Crystal, Symmetry, Case, experimental value, Theory, Remark, Result
monoclinic Na2AcYTeS3, No. 6, -, -, r²SCAN, -, heat of formation -1.99 eV per atom
monoclinic In3AlAsSb3, No. 6, -, -, LDA, -, heat of formation -0.11 eV per atom
SrV2O6, C2/m, -, -, r2SCAN+D3(BJ)-ATM, without LO-TO splitting, top zone-centre optical mode 927 cm⁻¹
tetragonal TiTaCu, No. 129, at p = 6 GPa, -, HISS, -, V/N 15.0 A^3/atom
monoclinic Ti4CN2O, No. 10, -, -, HSE12s, -, DOS near E_F (about ±0.2 eV) 0.309 states/eV per atom
rhombohedral LaPd2Al, No. 166, -, -, HISS, without LO-TO splitting, top zone-centre optical mode 275 cm⁻¹
tetragonal LiHg2BSe4, No. 82, -, -, HSE06, -, heat of formation -0.46 eV per atom
tetragonal TmBi2O4I, No. 123, -, volume 18.01 Å³/atom (diffraction), PBEsol, -, V/N 17.8 A^3/atom
CaNiAg4, P-6m2, -, -, LDA, -, DOS near E_F (about ±0.2 eV) 0.392 states/eV per atom
monoclinic Cs2K2Cd4AsP3, No. 8, at p = 0.5 GPa, -, r²SCAN, -, lowest optical-branch frequency at the BZ center (negative for an imaginary mode) 44.16 cm⁻¹
tetragonal AgCuAl2Se4, No. 82, -, -, PBEsol, -, elastic constant C13 58.02 GPa; elastic constant C33 86.45 GPa; elastic constant C44 30.87 GPa; ν_H 0.345; longitudinal sound speed in the polycrystalline material 4.460 km/s; polycrystalline shear wave velocity 2.170 km/s
rhombohedral Bi2Te3, R-3m, -3.6% uniaxial strain along [1-100], -, GFN1-xTB (tight binding), -, lowest optical-branch frequency at the BZ center (negative for an imaginary mode) 44.06 cm⁻¹
tetragonal niobium tetrafluoride, No. 139, uniaxially strained by +2% along [100], -, HSE06, -, DOS near E_F (about ±0.2 eV) 0.248 states/eV per atom
Ba4SiGe, R-3m, -, -, LDA, -, calculated bandgap energy 0.00 eV
CsRbTlInO4, P2/m, -, -, WC, doubtful, directionally averaged hole effective mass (harmonic mean) 1.235 m₀
tetragonal CsHI2, No. 140, -, -, PBEsol, -, lowest optical-branch frequency at the BZ center (negative for an imaginary mode) 18.74 cm⁻¹; average ε_∞ 3.403; orientationally averaged refractive index in the long-wavelength limit 1.845; Δn (n_e − n_o) -0.250